First-principles data

1. MgCdO2 (space group P3m1, No. 156): r2SCAN meta-GGA hole mass (harmonic mean over directions) 0.860 m_e
2. Ag3Cu3Sn2 (space group Pmm2, No. 25): DFT (PBEsol) density of states within about 0.4 eV of the Fermi level 0.267 states/eV per atom
3. trigonal selenium (space group P3221, No. 154), substitutional bromine atom, 1 in 27: DFT (PBEsol) (remark: doubtful) net spin moment of the cell 0.169 μB, largest spin moment on one atom 0.028 μB
4. wurtzite indium nitride (space group P63mc, No. 186), (10-10) surface plane, 6.1 Å film: PBE+D3 surface energy 1.34 J/m2
5. TiMo3Al2C2 (space group P3m1, No. 156), boron on the carbon site (next to 3 Mo and 3 Ti), 1 in 8: DFT (PBEsol) lattice constant a 3.011 Å, lattice constant c 13.43 Å, mean distance from the doped site to its 6 nearest neighbours 2.127 Å, change in volume per atom 0.609 %
6. Ti2CN (space group C2/m), (010) surface, 7.5 Å film: DFT (PBEsol) surface energy 3.47 J/m2
7. TiPt3, (111) film, about 9 Å thick, with Pd for the outermost Pt: DFT (PBEsol) mean distance to the nearest neighbour 2.604 Å, height between the outermost atoms 6.750 Å, distance from a replaced site to the nearest atom of the rest of the film 2.599 Å
8. GaAl4P4As (space group Cm, No. 8), (010) surface plane, 3.9 Å film: HSE06@PBE ionization potential 6.32 eV
9. Y2AlSnGe2 (space group C2/m, No. 12), (100) surface plane, 5.2 Å film: PET-MAD-S 1.6 (machine-learned potential) surface energy 1.30 J/m2
10. AlVC2 (space group P63mc, No. 186): DFT-LDA computed smallest direct gap 0.783 eV
11. thallium lead iodide (space group Cmcm, No. 63): DFT (PBEsol) computed widest gap near the Fermi level 1.951 eV, computed gap between filled and empty levels 1.951 eV [measured: band gap 2.3 eV]
12. W3MoS8 (space group P-6m2, No. 187), phosphorus on the sulfur site (site 2 of 4), 1 in 24: rVV10 (remark: doubtful) computed widest gap near the Fermi level 0.478 eV [measured: Mo0.25W0.75S2 (alloy, P63/mmc): optical gap 1.9 eV (1 layer, reflectance contrast at room temperature)]